r²SCAN gives BaPbHgO<sub>2</sub>Br<sub>2</sub> (#8) an elastic Debye temperature θ<sub>D</sub> of 166.4 K. r²SCAN predicts that HfTi<sub>3</sub>O<sub>8</sub> (#8) has an effective mass of electrons of 0.75 mₑ. v2-sregTM gives Ta<sub>6</sub>CrOsRu<sub>4</sub> (#71) (at a pressure of 6 GPa) a calculated E<sub>gap</sub> of 0.00 eV. HSE03 gives Ce<sub>2</sub>Ru<sub>2</sub>Al<sub>2</sub>C (#12) a calculated E<sub>gap</sub> of 0.00 eV. PET-OMAD-S (machine-learned potential) gives Mg<sub>4</sub>LaZn (#51) (remark: without LO-TO splitting) a highest Γ-point phonon frequency of 275 cm-1. PBEsol+SOC predicts that Fe<sub>6</sub>CSi<sub>2</sub> (#189) (treated as non-magnetic) has a density of states N(E) averaged over approximately E<sub>F</sub> ± 0.2 eV of 1.545 states/eV per atom. PBEsol+SOC gives AgFeIr<sub>2</sub> (#225) a magnetization M of 0.85 μB per atom. PBEsol predicts that Mo<sub>2</sub>WAl (#123) has a compression modulus of 234 GPa. PBEsol gives ScBi (#221) an E<sub>f</sub> of -0.49 eV/atom. HSE06 gives SrZn<sub>5</sub>Bi<sub>4</sub> (#164) a calculated E<sub>gap</sub> of 0.00 eV. SCAN predicts that BaPt<sub>3</sub>B (#99) (remark: doubtful: it includes the strain energy of another functional's geometry) has an E<sub>f</sub> of -0.54 eV/atom. PBEsol predicts that NbRuIr2 (P4/mmm) (remark: doubtful: differences from other cells or methods may come from unequal k-meshes, smearings or other settings) has a G<sub>Hill</sub> of 192.6 GPa, a VRH Young's modulus of 484.5 GPa, a c<sub>11</sub> of 497.1 GPa, a c<sub>12</sub> of 251.0 GPa, a c<sub>13</sub> of 247.6 GPa and a c<sub>33</sub> of 511.1 GPa. TPSS predicts that Ta<sub>3</sub>Cr<sub>3</sub>C<sub>2</sub>N<sub>4</sub> (#156) (remark: doubtful: it includes the strain energy of another functional's geometry) has an E<sub>f</sub> of -0.51 eV/atom. PBEsol predicts that Mg<sub>2</sub>CrTaN<sub>4</sub> (#10) has a unit-cell parameter a of 5.150 angstrom, a b-axis length of 3.022 angstrom, a c lattice constant of 5.325 angstrom, a ρ of 7.146 g/cm³, a ⟨d<sub>NN</sub>⟩ of 2.108 angstrom and a cell angle beta (conventional cell) of 108.8 °. HSE06 gives Mg<sub>2</sub>PbZnS<sub>4</sub> (#156) an E<sub>f</sub> of -1.05 eV/atom. Experimentally, unstrained MgF2 (P42/mnm) has a volume of 10.88 Å³/atom (diffraction). r²SCAN predicts that rutile MgF2 (P42/mnm) (-1% biaxial strain in the (001) plane) has a volume per atom of 10.6 Å³/atom. As measured, unstrained NbSn2 (Fddd) has a band gap of 0 eV (a metal, no gap). PBEsol gives NbSn2 (Fddd) (on the lattice of WSn2) a calculated E<sub>gap</sub> of 0.00 eV. AM05 gives Zn<sub>3</sub>HgSe<sub>2</sub>Te<sub>2</sub> (#38) a calculated lowest direct bandgap of 0.490 eV. G0W0+BSE gives PbSnO<sub>3</sub> (#148) a binding energy E<sub>b</sub> of the lowest-energy direct exciton of 0.521 eV, an optical gap (lowest bright exciton) of 4.095 eV and a n<sub>BSE</sub>(589 nm) of 2.253. GAM predicts that AuCu2GaS4 (Ama2) has a density of states N(E) averaged over approximately E<sub>F</sub> ± 0.4 eV of 0.601 states/eV per atom. r²SCAN predicts that SrZnSi (#62) has a density of states N(E) averaged over approximately E<sub>F</sub> ± 0.4 eV of 0.148 states/eV per atom. Experimentally, VC (NaCl type, Fm-3m) has a formation enthalpy of -100.9 kJ/mol, or -0.5229 eV/atom. RPA@r²SCAN gives VC (#63) (remark: doubtful: it includes the strain energy of another functional's geometry) an E<sub>f</sub> of 0.04 eV/atom. PET-OMAD-S (machine-learned potential) predicts that Ge4Si7C (Pm) (remark: without LO-TO splitting) has a highest Γ-point phonon frequency of 685 cm-1. r²SCAN predicts that Co<sub>2</sub>BiAsS<sub>2</sub> (#4) has a calculated E<sub>gap</sub> of 0.51 eV.